DFT results

crystal, space group, system, experimental value, theory, cell volume per atom [Å^3/atom]
w-aluminum nitride, -, -, volume = 10.43 Å³/atom (diffraction), LDA, 10.2
Pb5S2SeTe2, I4mm, -, -, PBE, 31.9
Al₆TiTa, C2/m, -, -, PET-MAD-S 1.6 (machine-learned potential), 15.6
8H-ZnS, P63mc, -, "volume = 19.71 Å³/atom (8-layer polytype, diffraction)", PET-OMat-S (machine-learned potential), 20.2
ordered Ge₀.₂₅Si₀.₇₅C, R3m, -, -, PBEsol, 10.9
ordered Zr₀.₂₅Ti₀.₇₅O₂, Immm, -1% biaxial strain in the (001) plane, -, PET-OMat-S (machine-learned potential), 11.1
SnPdNiAu, P3m1, -3% biaxial strain in the (11-20) plane, -, PBE, 18.4
manganese bismuth (MnBi), P6₃/mmc, at 4.5 GPa, MnBi (P63/mmc) at ambient pressure: volume = 24.50 Å³/atom (diffraction), LDA, 19.2
lanthanum lutetium oxide (LaLuO₃), P3m1, -, -, PBE+D3(BJ), 14.3
graphite (carbon), P6₃/mmc, -, volume = 8.82 Å³/atom (diffraction), rVV10, 8.9
BaAl2ZrO6, P4/mmm, -, -, PBEsol, 10.5
Ni₅CoFeMn, Pmm2, +1% biaxial strain in the (001) plane, -, MACE-MPA-0 (machine-learned potential), 11.4